Benchmark for MgMo2O7 (P21/c)

Volume: calculated: SCAN 15.63 Å³/atom; DFT-r2SCAN 15.83 Å³/atom; DFT-HSE06 16.25 Å³/atom; r2SCAN+rVV10 14.92 Å³/atom; r2SCAN+U 15.84 Å³/atom | expt.: 15.68 Å³/atom (diffraction)